First-principles data

trigonal WTiHfN$_{3}$ (P3m1) was studied in RPBE, where its E$_{f}$ equals -1.12 eV/atom.
TaNb2N3 (C2/m) was studied in LAK, where its N(E) within ~0.4 eV of E$_{F}$ equals 0.355 states/eV per atom.
orthorhombic SiGe (Imm2) (-0.75% biaxial strain in the (100) plane) was studied in PET-OMAD-S (machine-learned potential) (remark: without LO-TO splitting), where its highest-frequency Γ mode without LO–TO splitting equals 483 cm-1. When Si0.5Ge0.5 (diamond-type random alloy, Fd-3m) is measured, the highest zone-centre phonon is 490 cm⁻¹ (film, 300 K, Raman scattering).
Within PET-OMat-S (machine-learned potential), orthorhombic CrBaSTe (Pmm2) (remark: without LO-TO splitting) is found to have a highest-frequency Γ mode without LO–TO splitting of 315 cm-1.